| Formula | Space group | Case | lab value | Method | Remark | Result |
|---|---|---|---|---|---|---|
| Lu3YO6 | P3m1, trigonal | - | - | PET-OMat-S (machine-learned potential) | - | directionally averaged lattice thermal conductivity κL at 300 K 2.880 W/m·K; basal-plane (⊥ c) lattice thermal conductivity at T = 300 K 3.099 W/m·K; κL along the c axis at 300 K 2.443 W/m·K; mean κ_lat of the monoisotopic crystal at T = 300 K 2.881 W/m·K |
| GaAl2P3 | P3m1, trigonal | +2% uniaxial strain along [0001] | - | PET-OMAD-S+D3(BJ) (machine-learned potential) | - | directionally averaged lattice thermal conductivity κL at 300 K 41.88 W/m·K; basal-plane (⊥ c) lattice thermal conductivity at T = 300 K 47.10 W/m·K; κL along the c axis at 300 K 31.43 W/m·K; mean κ_lat of the monoisotopic crystal at T = 300 K 42.89 W/m·K |
| MgZn2SSe2 | Imm2 | - | - | PET-OMat-S+D3(BJ) (machine-learned potential) | - | directionally averaged lattice thermal conductivity κL at 300 K 11.09 W/m·K; mean κ_lat of the monoisotopic crystal at T = 300 K 11.54 W/m·K |
| wurtzite CdSe | P63mc, hexagonal | -1.5% biaxial strain in the (0001) plane | unstrained CdSe (P63mc): thermal conductivity 9 W/(m K) (295 K); unstrained CdSe (hexagonal, point group 6mm, P63mc): thermal conductivity 6.2 W/(m K) (single crystal, in the basal plane, 293 K), thermal conductivity 6.9 W/(m K) (single crystal, along c, 293 K) | PET-OMat-S (machine-learned potential) | - | directionally averaged lattice thermal conductivity κL at 300 K 7.928 W/m·K; basal-plane (⊥ c) lattice thermal conductivity at T = 300 K 7.134 W/m·K; κL along the c axis at 300 K 9.516 W/m·K; mean κ_lat of the monoisotopic crystal at T = 300 K 8.129 W/m·K |
| RbBeSb | P-6m2 | - | - | GGA-PBEsol | doubtful: two programs disagree under PBEsol | directionally averaged lattice thermal conductivity κL at 300 K 6.479 W/m·K; basal-plane (⊥ c) lattice thermal conductivity at T = 300 K 8.598 W/m·K; mean κ_lat of the monoisotopic crystal at T = 300 K 6.571 W/m·K |
| Ge2HfN4 | R3m, rhombohedral | - | - | PET-MAD-S 1.6 (machine-learned potential) | - | directionally averaged lattice thermal conductivity κL at 300 K 6.986 W/m·K; basal-plane (⊥ c) lattice thermal conductivity at T = 300 K 6.175 W/m·K; κL along the c axis at 300 K 8.607 W/m·K; mean κ_lat of the monoisotopic crystal at T = 300 K 7.050 W/m·K |
| GeSiC2 | R3m, rhombohedral | at 10 GPa | - | GGA-PBEsol | doubtful: two programs disagree under PBEsol | directionally averaged lattice thermal conductivity κL at 300 K 221.5 W/m·K; basal-plane (⊥ c) lattice thermal conductivity at T = 300 K 256.1 W/m·K; mean κ_lat of the monoisotopic crystal at T = 300 K 293.4 W/m·K |
| Ag2CdGeS4 | I-4, tetragonal | - | - | r²SCAN | doubtful | directionally averaged lattice thermal conductivity κL at 300 K 0.649 W/m·K; basal-plane (⊥ c) lattice thermal conductivity at T = 300 K 0.670 W/m·K; κL along the c axis at 300 K 0.608 W/m·K; mean κ_lat of the monoisotopic crystal at T = 300 K 0.651 W/m·K |